DFT results

| compound | symmetry | system | method | remark | result | experiment |
|---|---|---|---|---|---|---|
| A15 Nb3Pt | Pm-3n | - | AM05 | doubtful: it includes the strain energy of another functional's geometry | heat of formation -0.40 eV/atom | - |
| NbZr<sub>2</sub>W<sub>3</sub>N<sub>6</sub> | P3m1 | - | MACE-MPA-0 (machine-learned potential) | without LO-TO splitting | highest optical phonon frequency at Γ 521 cm⁻¹ | - |
| ordered Ga<sub>0.5</sub>Al<sub>0.5</sub>N | P3m1 | ordering with P3m1 symmetry, 12% of pairs unlike | LDA | doubtful: it includes the strain energy of another functional's geometry | configurational energy relative to the ordered P3m1 structure containing 25% unlike pairs 0.070 meV/atom | - |
| YScAlN3 | P3m1 | - | PET-OMat-S (machine-learned potential) | - | heat of formation -1.52 eV/atom | - |
| In<sub>2</sub>AlSb<sub>3</sub> | I-4m2 | - | GGA-PBE | doubtful | G<sub>VRH</sub> 20.69 GPa; Hill Young's modulus E<sub>H</sub> 52.82 GPa; elastic stiffness c11 69.80 GPa; elastic stiffness c12 20.41 GPa; elastic stiffness c13 28.97 GPa; elastic stiffness c33 58.28 GPa | - |
| Te2Se7 | P1 | - | SCAN | - | electron band mass 0.08 m_0 | - |
| Hf3SnS8 | - | sheet | HSEsol | - | ionisation energy 7.10 eV | - |
| HfV<sub>4</sub>C<sub>3</sub> | P6<sub>3</sub>/mmc | at a pressure of 5 GPa | r²SCAN | - | cell length a 2.922 angstrom; lattice parameter c 23.67 angstrom; ρ 7.936 g/cc; mean nearest-neighbour (NN) spacing 2.140 angstrom | - |
| GaBNP | P-6m2 | -2.4% biaxial strain in the (0001) plane | RPBE+D3 | - | atomic volume 14.7 Å³/atom | - |
| ordered Zr<sub>0.5</sub>Ti<sub>0.5</sub>O<sub>2</sub> | Cmmm | - | GGA-PBE | - | cell length a 6.705 angstrom; unit-cell parameter b 6.776 angstrom; lattice parameter c 3.131 angstrom; ρ 4.741 g/cc; mean nearest-neighbour (NN) spacing 2.004 angstrom | Zr0.5Ti0.5O2 (orthorhombic, Pbcn): density = 5.15 g/cm³ (theoretical density from unit cell) |
| ordered Ge<sub>0.75</sub>Sn<sub>0.25</sub> | P-4m2 | -1% (100) biaxial strain | GGA-PBEsol | - | calculated E<sub>gap</sub> 0.00 eV | - |
| B2 RuTa | Pm-3m | - | GGA-PBE | - | ρ 14.65 g/cc; mean nearest-neighbour (NN) spacing 2.749 angstrom; cell length a 3.174 angstrom; mean Ta-site bond distance (CN = 8) 2.749 angstrom | a = 3.187 Å (diffraction); RuTa (L1_0, P4/mmm): density = 14.83 g/cm³ |
| zinc-blende NbN | F-43m | - | GGA-PBE | - | electronic density of states near the Fermi level (within about 0.2 eV) 0.674 states/eV per atom | - |
| polarite (BiPd) | - | - | MACE-MPA-0 (machine-learned potential) | - | heat of formation -0.32 eV/atom | - |
| TaW<sub>2</sub>Mo<sub>3</sub> | Pm | +1.5% strain applied along the [100] axis | LDA | - | calculated E<sub>gap</sub> 0.00 eV | - |
| LiCoSc<sub>2</sub> | Fm-3m | - | WC | - | elastic stiffness c44 20.93 GPa; Voigt-Reuss-Hill Poisson ratio ν<sub>VRH</sub> 0.342; isotropic aggregate V<sub>P</sub> 5.454 km/s; v<sub>t</sub> (polycrystal) 2.675 km/s; Debye temperature derived from elastic moduli 354.3 K | - |